Computed values

Formula; Symmetry; System; Functional; Remark; Result; experimental value
AlGaSnBi2; P4/nmm; 1 + 1 superlattice; DFT (PBEsol); -; formation energy 0.13 eV per atom; -
Zr2Al3; Fdd2, orthorhombic; -; AM05; doubtful: it includes the strain energy of another functional's geometry; formation energy -0.53 eV per atom; formation enthalpy = -270 kJ/mol, or -0.57 eV/atom (Knudsen effusion)
Sr2Pt6BC; P4mm, tetragonal; 1/1 superlattice; PBEsol+SOC; -; density of states within about 0.4 eV of the Fermi level 0.306 states/eV per atom; -
TiGaRuIr; R-3m, rhombohedral; 4/4 superlattice; hybrid DFT (HSE06); doubtful: it includes the strain energy of another functional's geometry; formation energy -0.90 eV per atom; -
Ca4AgAuO6; C2/m, monoclinic; 1/1 superlattice; OFR2; doubtful: it includes the strain energy of another functional's geometry; formation energy -2.07 eV per atom; -
TiCo2AsP; P-3m1, trigonal; 2/2 superlattice; mBEEF; doubtful: the average over energy may be far from the value at the Fermi level itself, and can even change the other way; density of states within about 0.4 eV of the Fermi level 0.725 states/eV per atom; -
Ta2Zr2In2AlGa; P4mm; 1 + 1 superlattice; rMS-RPBEl; -; density of states within about 0.4 eV of the Fermi level 0.489 states/eV per atom; -
ordered Sr0.5Ca0.5GeN; P21/m, monoclinic; 2/2 superlattice; MACE-MPA-0 (machine-learned potential); -; formation energy -0.64 eV per atom; -
Al2PSb; R-3m; -; rMS-RPBEl; -; density of states within about 0.4 eV of the Fermi level 0.348 states/eV per atom; -
NaInSe2; R-3m; -; PBE0; -; calculated band gap 2.58 eV; -
monoclinic Cu2GeS3; -; -; DFT (PBEsol); -; formation energy -0.37 eV per atom; formation enthalpy = -214 kJ/mol, or -0.369 eV per atom (by electromotive force measurements)
TiPdAu; Cmmm, orthorhombic; 1/1 superlattice; optPBE-vdW; -; density of states within about 0.4 eV of the Fermi level 0.605 states/eV per atom; -